Within PBEsol+DMFT, Sr4Mn4SnGe3 in I4mm (remark: not the ground state) is found to have a largest screened d-shell local moment in the paramagnetic phase of 3.327 μ_B and a highest instantaneous on-site magnetic moment of the d electrons of 3.508 μ_B.

Within CAM-B3LYP, wurtzite boron phosphide in No. 186 (+1.6% uniaxial strain along [0001]) is found to have a calculated minimum direct band gap of 6.735 eV. Experiment gives BP (F-43m) a smallest direct gap of 4.25 eV (film, photo- and electroreflectance).